formula; space group; system; theory; remark; result; lab value
GaInCu2S4; No. 82; with the lattice vectors of Cu2InGaSe4; DFT (PBE); -; "mean nearest-neighbour distance 2.471 angstrom; mean bond length between the S site and its 4 nearest neighbours 2.502 angstrom"; -
K2SeBr6; Fm-3m; -1% uniaxial strain along [110]; DFT-LDA; -; "strain energy Es 0.299 meV per atom; σ (uniaxial, tension positive) -0.302 GPa"; -
Hf3La4O12; No. 148; -; MACE-MPA-0 (machine-learned potential); without LO-TO splitting; highest optical phonon frequency at Γ 718 cm⁻¹; -
Cs2Se; No. 194; -; revPBE+D3(BJ); -; calculated band gap 2.00 eV; -
orthorhombic Ru2Si3; -; -; DFT (PBEsol); -; "unit-cell parameter a 11.04 angstrom; unit-cell edge length b 8.951 angstrom; c-axis length 5.524 angstrom; density 6.970 g/cc; mean nearest-neighbour distance 2.345 angstrom; d_min(Si–first shell) 2.315 angstrom"; a = 10.991, b = 8.905, c = 5.495 Å (diffraction, on the paper's own axes), density = 6.96 g/cm³ (orthorhombic Ru2Ge3 type, X-ray density)
NbTaLi2O6; No. 146; R3 site ordering, fraction of unlike pairs = 54%; MACE-MPA-0 (machine-learned potential); -; total energy minus that of the R3 configuration in which 100% of pairs are unlike 67.64 meV per atom; -
TiTaSi; No. 153; -; PET-OMat-S (machine-learned potential); -; "isotropic shear modulus μ (Hill approximation) 84.42 GPa; aggregate Young's modulus Y (VRH) 216.4 GPa; elastic tensor component C11 280.6 GPa; elastic tensor component C12 96.79 GPa; elastic tensor component C13 103.6 GPa; elastic tensor component C33 320.0 GPa"; -
rock-salt LaP; No. 225; biaxial ε∥ = +1.5%, (001) plane; DFT (PBEsol); -; "strain energy Es 6.790 meV per atom; mean in-plane normal stress in the tension-positive convention 2.721 GPa"; -
AlB3N2As2; Pmm2; -; optB88-vdW; -; volume 14.1 A^3/atom; -
Ba2RuSnO6; Fm-3m; -; DFT (PBE); -; E_f -1.91 eV atom⁻¹; -
InAuCs2Br6; No. 225; -; HSE06+D3(BJ); -; calculated band gap 0.00 eV; -
MgCd2ZnTe4; P3m1; -; PET-OMat-S+D3(BJ) (machine-learned potential); without LO-TO splitting; highest optical phonon frequency at Γ 276 cm⁻¹; -
Co2SiO4; Fd-3m; spins alternating (001) planes; DFT (PBE); -; volume 9.7 A^3/atom; Co2SiO4 (Pnma): volume = 10.51 Å³/atom (2 K, diffraction)
InAl3P4; No. 215; biaxial ε∥ = -0.5%, (001) plane; HSE06@PBE; -; calculated band gap 2.38 eV; -
In2CaSi2O8; No. 165; -; DFT (PBE); -; "density 3.795 g/cc; mean nearest-neighbour distance 1.754 angstrom; unit-cell parameter a 5.395 angstrom; c-axis length 15.76 angstrom; mean bond length between the In site and its 4 nearest neighbours 2.069 angstrom"; -
In2PBr; No. 160; -; PBE+D3(BJ); -; bulk elastic modulus 22 GPa; -
NaNdZr2O6; Fm-3m; -; DFT (PBE); -; "N(E) within ~0.2 eV of EF 0.847 states/eV per atom; spin polarization near the Fermi level 88.72 %; max. atomic spin moment ms 2.998 Bohr magnetons"; -
Sn2Cs2Cl3Br3; No. 25; -; HSE06 hybrid DFT; -; calculated min. direct gap 1.382 eV; CsSnCl1.5Br1.5 (alloy, Pm-3m): band gap = 2.26 eV (diffuse reflectance)
CuPtCo; No. 156; biaxial ε∥ = -0.8%, (0001) plane; MACE-MPA-0 (machine-learned potential); -; volume 13.1 A^3/atom; -
AlScO3; No. 74; -; DFT (PBEsol); -; "isotropic shear modulus μ (Hill approximation) 90.33 GPa; aggregate Young's modulus Y (VRH) 236.2 GPa; ν_VRH 0.308; longitudinal sound speed in the polycrystalline material 8.798 km s⁻¹; polycrystalline transverse sound velocity 4.637 km s⁻¹"; "AlScO3 (Pnma): transverse speed of sound = 4.86 km/s (polycrystal, bulk density 4.15 g/cm3); AlScO3 (perovskite, Pnma): shear modulus = 140 GPa (isotropic aggregate value), longitudinal speed of sound = 10.08 km/s (isotropic aggregate)"
Cu3Co2; No. 166; biaxial ε∥ = +1.5%, (0001) plane; DFT (PBEsol); -; "unit-cell parameter a 2.507 angstrom; c-axis length 30.78 angstrom; density 9.169 g/cc; mean nearest-neighbour distance 2.504 angstrom; d_min(Cu–first shell) 2.504 angstrom; d_max from Cu to its first coordination shell 2.530 angstrom"; -
GeSi2N4; No. 9; -; DFT (PBEsol); doubtful; directionally averaged hole effective mass (harmonic mean) 1.361 m0; -
CuNiRu; No. 107; -; DFT (PBEsol); -; elastic Debye temperature θD 438.0 K; -
rock-salt LaS; Fm-3m; -; DFT (PBE); -; "N(E) within ~0.2 eV of EF 0.562 states/eV per atom; average vF 7.013 10⁵ m/s"; -